Calculated properties

| formula | symmetry | case | theory | atomic volume [Å^3/atom] | experiment |
|---|---|---|---|---|---|
| nickel orthosilicate | Imma | - | r2SCAN+U | 10 | Ni2SiO4 (Pnma): volume = 10.11 Å³/atom (diffraction) |
| Ca2Fe2TaN5 | P1 | - | DFT (r2SCAN) | 12 | - |
| Ta₄P | Cmcm | non-spin-polarized | r2SCAN+rVV10 | 17 | - |
| Ga₂GeSi₂Te₃ | P3̄m1 | - | optB86b-vdW | 27 | - |
| lithium superoxide | R3̄m | - | r2SCAN+rVV10 | 9 | LiO2 (Fm-3m): volume = 8.59 Å³/atom (diffraction) |
| LiV₂O₂F₂ | I4₁md | - | r2SCAN+U | 11 | - |
| MgHfAl | Pmmn | - | DFT (r2SCAN) | 20 | - |
| MgNi₂Bi | P3 | non-spin-polarized | r2SCAN+rVV10 | 17 | - |